- alpha-quartz silica (space group P3121): non-SCC DFTB (tight binding) V/N 12.3 Å³/atom [observed: volume 12.56 Å³/atom (diffraction)]
- cubic silver iodide (space group F-43m): PET-OMat-S (machine-learned potential) V/N 36.4 Å³/atom [observed: volume 34.31 Å³/atom (diffraction)]
- ilmenite-type sodium niobate: LDA V/N 12.3 Å³/atom [observed: volume 12.83 Å³/atom (diffraction)]
- orthorhombic NiPt3Pd2Au2 (space group Fmm2): EAM (force field) V/N 14.9 Å³/atom
- CsCl-type ScRu: PET-OMAD-S (machine-learned potential) V/N 15.8 Å³/atom [observed: volume 16.43 Å³/atom (diffraction)]
- tetragonal AuCuAl4 (space group I422): EAM (force field) V/N 17.3 Å³/atom
- rhombohedral ordered MgAl0.75In0.25 (space group R-3m): GGA-PBEsol V/N 20.1 Å³/atom
- CaLaIn2 (space group I4/mmm): PET-OMat-S (machine-learned potential) V/N 30.0 Å³/atom
- trigonal LiAg2 (space group P-3m1): PBE+D3 V/N 16.0 Å³/atom
- triclinic In4AlGaP2As4 (space group P1): SevenNet-l3i5 (machine-learned potential) V/N 26.5 Å³/atom
- tetragonal LaCo2As2 (space group I4/mmm): GGA-PBE V/N 17.5 Å³/atom [observed: volume 17.21 Å³/atom (298 K, diffraction)]
- orthorhombic Nb2CN (space group Imm2): SevenNet-0 (machine-learned potential) V/N 11.5 Å³/atom